Computed values

When 3C-SiC in F-43m is calculated with PET-OMAD-S (machine-learned potential), the atomic volume is 10 Å^3/atom. As measured, SiC (F-43m) has a volume of 10.35 Å³/atom (diffraction). When cubic Ni₇Si in Fm3̄m (-1.2% uniaxial strain along [111]) is calculated with PBEsol, the atomic volume is 10 Å^3/atom. We ran PET-MAD-S 1.6+D3(BJ) (machine-learned potential) on monoclinic C₂₄H₁₆S₂ in P2₁/c and found that its atomic volume is 10 Å^3/atom. In experiments on it, the volume is 10.14 Å³/atom (293 K, diffraction). We ran r2SCAN on trigonal AlIn₂N₂P in P3m1 and found that its atomic volume is 17 Å^3/atom. We ran MACE-MPA-0 (machine-learned potential) on tetragonal Sr₄Sn₃O₁₀ in I4/mmm (+2.4% biaxial strain in the (100) plane) and found that its atomic volume is 15 Å^3/atom. We ran PBEsol on rhombohedral MoFeIrGe in R3m and found that its atomic volume is 14 Å^3/atom. When trigonal Ru₄RhNi in P3m1 (at 7.5 GPa) is calculated with HSE06, the atomic volume is 13 Å^3/atom. When orthorhombic LaOsAl₄ in Pmma (+1.2% biaxial strain in the (010) plane) is calculated with BEEF-vdW, the atomic volume is 20 Å^3/atom.